Computed values

Mg$_{4}$Se$_{3}$S(10$\bar{1}$4) slab (P$\bar{6}$m2)
functional: r²SCAN+rVV10
surface energy: 0.8 J/m2

MoO(AsO4) (P4/n), ion: H, by: interstitial, directions: 3
functional: a learned potential (on structures that it relaxed and DFT didn't)
migration barrier for interstitial H in all three directions, by a learned potential: 0.13 eV

Ti6RhIn (Pm-3)
functional: DFT (r2SCAN)
density: 6.22 g/cm³
energy above competing phases: 70 meV/atom
cohesive energy: 4.76 eV/atom
states at Fermi level: 0.79 per eV per atom

ScSbO3 (R-3)
functional: DD-r²SCANH with spin-orbit coupling
calculated band gap: 5.1 eV

SrSc2S4 (Cmcm)
functional: r²SCAN+rVV10
volume: 21 Å³/atom
expt.: SrSc2S4 (Pnma): volume 21.44 Å³/atom (diffraction)

NiCu$_{2}$O$_{4}$ (C2/c)
functional: r²SCAN+U+rVV10
shear modulus: 66 GPa
Young's modulus: 174 GPa

NaCaSbO4 (P4122)
functional: DFT (r2SCAN)
formation energy: -2.2 eV/atom

SnAl$_{7}$Cu$_{24}$ (Fm$\bar{3}$m)
functional: DFT (PBEsol)
formation energy: -0.1 eV/atom

MoTe$_{2}$O$_{7}$ (P$\bar{1}$)
functional: r²SCAN+rVV10
density: 5.54 g/cm³
energy above competing phases: 15 meV/atom
cohesive energy: 4.59 eV/atom

ScPt5Ge (P4/mmm)
functional: DFT (LDA)
bulk modulus: 232 GPa

Nb$_{2}$Hf$_{3}$Sb$_{3}$ (P4/nmm)
functional: DFT (r2SCAN)
volume: 22 Å³/atom

SnGeO$_{4}$ (Pbcn), gap: HSE06, wavelength: 589, thickness: 500
functional: r²SCAN with independent particles and HSE06's gap
spread of the onset of absorption between polarisations: 0.52 eV
absorption coefficient at 589 nm: 0.00 per μm
limiting solar efficiency of a film 500 nm thick: 0.6 %
electronic permittivity by independent particles: 3.75
Abbe number: 37.2

Ta$_{3}$YC$_{4}$(01$\bar{1}$5) slab (R$\bar{3}$m)
functional: DFT (PBEsol)
surface energy: 2.1 J/m2

TiZrO$_{4}$ (P2/c)
functional: DFT (r2SCAN)
shear modulus: 47 GPa
Young's modulus: 130 GPa
expt.: TiZrO4 (alloy, Pbcn): Young's modulus 161 GPa (impulse excitation on ceramics of several porosities)

Nb$_{4}$Ir$_{2}$N$_{3}$(0001) slab (R3m), slab: large
functional: DFT (r2SCAN)
adsorption energy of F by r2SCAN: 0.15 eV

K$_{8}$Zn$_{4}$Ge$_{4}$O$_{17}$ (P2$_{1}$)
functional: derived from HSE06, and from the study of self-trapping (r²SCAN, with the carrier's self-interaction removed), with any spin-orbit correction
calculated band gap, with any spin-orbit shift, less the depth of the self-trapped hole's level: 1.65 eV

MnAl2 (I4/mmm)
functional: DFT (r2SCAN)
Young's modulus: 147 GPa

Al$_{6}$Au$_{2}$Ag (P$\bar{3}$m1)
functional: DFT (r2SCAN)
volume: 18 Å³/atom

Ba$_{3}$SiO$_{5}$(112) slab (I4/mcm), another cut
functional: DFT (r2SCAN)
remark: may be polar
surface energy: 1.4 J/m2

La2PbBi (Cmcm), (010) surface
functional: RPBE
adsorption energy of N by RPBE: -0.84 eV

W$_{8}$Nb (I4/mmm)
functional: DFT (r2SCAN)
volume: 16 Å³/atom

VSbO$_{5}$ (P2$_{1}$2$_{1}$2$_{1}$)
functional: r²SCAN+U+rVV10
energy above competing phases: -13 meV/atom

TaTiBa$_{2}$O$_{6}$(100) slab (Fm$\bar{3}$m)
functional: DFT (r2SCAN)
work function: 1.7 eV

GeSi7 (I-42m)
functional: hybrid DFT (HSE06)
magnetic moment: 0.0 μB/atom